Computed values

[HSE06] K2Li8TaNbO10 (P1): calculated smallest valence-to-conduction band gap at the same k-point = 5.741 eV
[PBEsol] InGaAl2N4 (Pmm2): calculated smallest valence-to-conduction band gap at the same k-point = 1.734 eV
[PBEsol] PtSSe, sheet: calculated smallest valence-to-conduction band gap at the same k-point = 1.603 eV
[LAK] SnBr4 (tetrabromostannane) (P2_1/c): calculated smallest valence-to-conduction band gap at the same k-point = 3.225 eV
[HSE06] Ba2SnTiO6 (P4/mmm), external pressure of 4 GPa: calculated smallest valence-to-conduction band gap at the same k-point = 3.404 eV
[HSE06+D3(BJ)-ATM] Hf2ZrTiO8 (C222), +1.2% biaxial strain in the (001) plane: calculated smallest valence-to-conduction band gap at the same k-point = 4.647 eV
[HSE06@PBE] Ga4Al2P3As3 (P3m1), +1% [11-20] uniaxial strain, lateral dimensions fixed: calculated smallest valence-to-conduction band gap at the same k-point = 1.501 eV
[GFN1-xTB (tight binding)] AgCuBr2 (P3m1), +1.5% biaxial strain parallel to (0001): calculated smallest valence-to-conduction band gap at the same k-point = 2.173 eV
[HSE06] La4PdZnO8 (C2/m): calculated smallest valence-to-conduction band gap at the same k-point = 2.986 eV
[GW (G₀W₀@PBE)] AlInN2 (P3m1): calculated smallest valence-to-conduction band gap at the same k-point = 1.803 eV; vs experiment: Al0.5In0.5N (alloy, wurtzite, P63mc): optical gap = 2.56 eV (film, sputtered on sapphire, degenerate n-type 10^20-10^21 cm-3, Burstein-Moss shifted)
[B3LYP] InTe (C2/m) (remark: doubtful: the step to a band edge, which was taken from another method's bands, may not hold here): calculated smallest valence-to-conduction band gap at the same k-point = 1.068 eV; vs experiment: InTe (I4/mcm): band gap = 0.22 eV (polycrystal, optical absorption)
[r2SCAN+rVV10] PbSi7 (I-42m) (remark: doubtful: the gap is so narrow that the bands may be crossed or inverted): calculated smallest valence-to-conduction band gap at the same k-point = 0.542 eV